Computed values

We ran PBEsol on neutral interstitial germanium in BeGeAsP [Pm] (32-atom cell, μ$_i$ = μ$_i$(pure element)) (remark: doubtful: it includes the strain energy of another functional's geometry) and found that its ΔE$_f$ is 2.40 eV.
When Ga4Al3BN4As4 [P3m1] is calculated with WC (remark: doubtful: it includes the strain energy of another functional's geometry), the mixing enthalpy with respect to P3m1 GaAlNAs and P3m1 GaBNAs is 33.90 meV/atom.
When FeMoAs$_2$ [Pmn2$_1$] is calculated with PBE, the ΔE$_f$ is -0.17 eV per atom.
When a 2D slab of ZrSnS$_4$ [P2/m] (2 monolayers) is calculated with LDA (remark: doubtful), the E$_{vac}$ − E$_F$ is 6.72 eV.
We ran MACE-MPA-0 (machine-learned potential) on a neutral tin antisite on the silicon site (next to 2 Si and 2 Sn) in Sn$_6$Ge$_3$Si$_5$ [P1] (28-atom cell, μ$_i$ = μ$_i$(pure element)) and found that its ΔE$_f$ is 0.12 eV.
When PtCuSn2 [P-3m1] is calculated with PET-OMAD-S (machine-learned potential), the lowest optical phonon frequency at Γ (imaginary shown as negative) is 101.3 1/cm.
We ran MACE-MPA-0 (machine-learned potential) on a 2D slab of WTiSe$_4$ and found that its ΔE$_f$ is -0.80 eV per atom.
We ran rev-vdW-DF2 on a sheet of α-GeSe [Pnma] (4 layers) and found that its ionization potential is 4.73 eV. When GeSe (orthorhombic layered, Pnma) is measured, the ionisation energy is 5.48 eV (XPS).
When a (11$\bar{2}$0)-oriented surface of GeSi$_2$C$_2$Sn [P3m1] (d$_{slab}$ = 7.1 Å) is calculated with PBE+D3(BJ) (remark: doubtful: it includes the strain energy of another functional's geometry), the specific surface energy is 1.12 J/m^2.
When In$_4$SeS$_3$ [Pm] is calculated with optB86b-vdW (remark: doubtful: it includes the strain energy of another functional's geometry), the ΔE$_f$ is -0.58 eV per atom.
When a (001)-oriented surface of CrSi [P2$_1$3] (d$_{slab}$ = 9.2 Å) is calculated with PBE (remark: doubtful), the E$_{vac}$ − E$_F$ is 4.32 eV. Measurements on CrSi (P213) find a work function of 3.47 eV (298 K).
When LaY2Al3O9 [P-3m1] is calculated with PBE, the orientationally averaged effective hole mass (harmonic average) is 0.820 mₑ.